Task: estimate the PET-OMat-S (machine-learned potential) result for MnFeC2O6 in R-3.
Answer: V/N 10.5 Å³ per atom

Q: What does PET-OMat-S (machine-learned potential) give for Mg2Cu3O5 in I-4m2 (at 12 GPa)?
A: The V/N is 9.9 Å³ per atom.

Q: What does DFT-PBEsol give for WTa₂CN₂ in Pm, monoclinic (+2.4% [001] uniaxial strain)?
A: The V/N is 11.3 Å³ per atom.

Q: What does DFT-r2SCAN give for B2 HgLa?
A: The V/N is 29.7 Å³ per atom.
Measurements on it find a volume of 28.25 Å³/atom (diffraction).